{"compound": "intermetallic CrAl", "space_group": "Fd-3m", "system": "ε_biax = +3% in the (110) plane", "method": "GW (G0W0 from HSE06)", "computed smallest direct gap [eV]": 1.213}
{"compound": "Ca8Bi3PO2", "space_group": "Amm2", "method": "SG4", "computed smallest direct gap [eV]": 1.147}
{"compound": "Na2Cr2O7", "space_group": "C2/m", "method": "HSE06", "computed smallest direct gap [eV]": 3.835}
{"compound": "Pb5SnS5Se", "space_group": "Pm", "method": "HSE06", "remark": "doubtful: the cell may not be fully relaxed", "computed smallest direct gap [eV]": 0.481}
{"compound": "NaIBr2", "space_group": "R-3m", "method": "HSE06", "computed smallest direct gap [eV]": 2.472, "hole mass (harmonic mean over directions) [m_e]": 1.472}
{"compound": "MgGa2Se4", "space_group": "P-42m", "method": "HSE06", "computed smallest direct gap [eV]": 2.266, "measured": "MgGa2Se4 (defect chalcopyrite-like, tetragonal, I-4): band gap = 2.96 eV (powder, 300 K, UV-Vis-NIR diffuse reflectance)"}
{"compound": "Sr2HfPtO6 (strontium hafnium platinum oxide)", "space_group": "Fm-3m", "system": "under 10 GPa", "method": "DD-RSH-CAM", "computed smallest direct gap [eV]": 5.154, "median energy of the optical transitions [eV]": 10.91}
{"compound": "SnBr2 (tin bromide)", "space_group": "Pnma", "method": "GW (G0W0 from LDA)", "computed smallest direct gap [eV]": 3.461, "measured": "band gap = 3.4 eV (powder, 300 K, diffuse reflectance)"}
{"compound": "Cs2KSnOF5", "space_group": "I4mm", "system": "-0.8% strain applied along the [110] axis", "method": "HSE12", "computed smallest direct gap [eV]": 5.227}
{"compound": "orthorhombic CsPbBr3", "space_group": "Pnma", "method": "WC", "computed smallest direct gap [eV]": 2.872}
{"compound": "MgZnHg2Te4 (magnesium zinc mercury telluride)", "space_group": "I-42m", "method": "HSE06", "computed smallest direct gap [eV]": 1.141, "hole mass (harmonic mean over directions) [m_e]": 0.191}
{"compound": "InAlPAs", "space_group": "P3m1", "method": "HSE06", "computed smallest direct gap [eV]": 1.604, "hole mass (harmonic mean over directions) [m_e]": 0.237}
{"compound": "RhBiSe (rhodium bismuth selenide)", "space_group": "P2_13", "method": "HSE06", "computed smallest direct gap [eV]": 1.068}
{"compound": "SiO2", "space_group": "P1", "system": "+1% strain applied along the [100] axis", "method": "HSE06", "computed smallest direct gap [eV]": 7.555, "energy relative to the unstrained cell [meV/atom]": 0.528, "uniaxial stress, positive in tension [GPa]": 1.184, "measured": "unstrained SiO2 (P42/mnm): optical gap = 8.75 eV (single crystal, 290 K, optical absorption threshold)"}
{"compound": "CsK2Ag3C6 (cesium potassium silver carbide)", "space_group": "C2/m", "system": "fixed RbK2Ag3C6 cell", "method": "GW (G0W0 from HSE06)", "computed smallest direct gap [eV]": 4.845}
{"compound": "HfSnPtSe6 (hafnium tin platinum selenide)", "space_group": "P3m1", "method": "GW (G0W0 from r²SCAN)", "computed smallest direct gap [eV]": 1.739}
{"compound": "C6H4ClN3", "space_group": "P-1", "system": "under 0.5 GPa", "method": "HSE06+D3(BJ)", "computed smallest direct gap [eV]": 3.709, "hole mass (harmonic mean over directions) [m_e]": 3.770}
{"compound": "RbGeCl3", "space_group": "Amm2", "method": "HSE06", "remark": "doubtful: two programs disagree under PBEsol", "computed smallest direct gap [eV]": 1.953, "measured": "RbGeCl3 (P21/m): optical gap = 3.9 eV (powder, UV-visible absorption edge)"}
{"compound": "ScSiSe3", "space_group": "R-3", "method": "CAM-B3LYP", "computed smallest direct gap [eV]": 4.976}
{"compound": "MgCdHg4S6 (magnesium cadmium mercury sulfide)", "space_group": "Cm", "system": "+0.8% strain applied along the [100] axis", "method": "PBEsol", "computed smallest direct gap [eV]": 0.339}
{"compound": "CsZnP (cesium zinc phosphide)", "space_group": "P-6m2", "method": "BEEF-vdW", "computed smallest direct gap [eV]": 0.817}
{"compound": "InAlSe2", "space_group": "I-42d", "system": "at 2 GPa", "method": "GLLB-SC", "computed smallest direct gap [eV]": 2.440}
{"compound": "Si3GeC2", "space_group": "Cmc2_1", "system": "[100] axis strained by +1%, remaining dimensions unchanged", "method": "HSE06", "computed smallest direct gap [eV]": 2.191, "hole mass (harmonic mean over directions) [m_e]": 0.679, "energy relative to the unstrained cell [meV/atom]": 1.413, "uniaxial stress, positive in tension [GPa]": 3.486}
{"compound": "MgCd3STe3", "space_group": "P3m1", "method": "HSE06", "computed smallest direct gap [eV]": 1.630}
{"compound": "GeBi6Te10", "space_group": "R-3m", "system": "-3.6% biaxial strain in the (0001) plane", "method": "rMS-RPBEl", "computed smallest direct gap [eV]": 0.820}
{"compound": "Na2AgTl3S6", "space_group": "C2/m", "system": "+2.25% biaxial strain in the (001) plane", "method": "sX-LDA", "computed smallest direct gap [eV]": 0.904}
{"compound": "Hf3ZrSe8 (hafnium zirconium selenide)", "space_group": "R-3m", "method": "r2SCAN", "computed smallest direct gap [eV]": 0.646}
{"compound": "Se7O6F30", "space_group": "R-3", "method": "DD-r²SCANH", "computed smallest direct gap [eV]": 6.685}
{"compound": "SiS", "space_group": "Cmc2_1", "method": "HSE06+D3(BJ)", "remark": "doubtful: the cells may differ in a second way, such as a distortion that only some of them made, so their differences needn't come from the stated change", "computed smallest direct gap [eV]": 0.815}
{"compound": "BaTeBr", "space_group": "Immm", "method": "HSE06", "computed smallest direct gap [eV]": 1.698}
{"compound": "Ge6SnSi3C6", "space_group": "Pm", "system": "+2% biaxial strain in (001), no Poisson relaxation", "method": "PBEsol", "computed smallest direct gap [eV]": 0.316}
{"compound": "InAl3P4 (indium aluminum phosphide)", "space_group": "Amm2", "system": "fixed GaAl3P4 cell", "method": "PBEsol", "computed smallest direct gap [eV]": 1.271}